DFT results

Formula; Space group; Case; lab value; Functional; Remark; Result
CsKSF6; P312; -; -; PBEsol; doubtful; direction-averaged hole mass m_h (harmonic mean) 4.047 m₀
K2FeSe2O6; R-3m; -; -; PBEsol; -; "lattice constant a 5.553 Å; unit-cell parameter c 18.35 Å; density 3.945 g/cm³; mean NN distance 1.941 Å"
AgAlS2; P3m1; -0.5% uniaxial strain along [11-20]; unstrained AgAlS2 (chalcopyrite, I-42d): band gap 3.13 eV; HSE06; -; "calculated direct band gap 2.940 eV; energy difference ΔE with respect to the unstrained lattice 0.158 meV per atom; applied uniaxial stress (σ > 0 for tension) -0.543 GPa"
Mg3Cu2Zn2P4; P-3m1; -; -; r2SCAN; -; volume per atom 16 Å^3/atom
Na3LaCl6; R3; -; -; r²SCAN0; -; calculated band gap E_g 7.9 eV
Sr2TiIrO6; C2/m; on the lattice of Sr2HfIrO6; -; BEEF-vdW; -; electronic density of states near the Fermi level (within about 0.2 eV) 0.487 states/eV per atom
C16H22O8; P-1; at 2 GPa; -; HSE06+D3(BJ); "doubtful: the cell isn't fully relaxed; without LO-TO splitting"; highest optical phonon frequency at Γ 3204 cm^-1
NdNbO4; I41/a; -; a = 5.34, c = 11.476 Å (diffraction); PBEsol; -; "density 6.432 g/cm³; mean NN distance 1.963 Å; lattice constant a 5.282 Å; unit-cell parameter c 11.15 Å; average Nd-site bond length (8 nearest neighbors) 2.416 Å"
LiAlS2; I-42d; -; -; LDA; without LO-TO splitting; highest optical phonon frequency at Γ 449 cm^-1
FeSeSN3Cl2; P-1; -; -; r²SCANh; -; calculated band gap E_g 1.1 eV
MgSn2O3; P3m1; -; -; OFR2; -; volume per atom 17 Å^3/atom
Pd6AuCu; P4/mmm; +2.4% uniaxial strain along [001]; -; r2SCAN; -; "electronic density of states near the Fermi level (within about 0.2 eV) 0.987 states/eV per atom; energy difference ΔE with respect to the unstrained lattice 2.551 meV per atom; applied uniaxial stress (σ > 0 for tension) 2.260 GPa"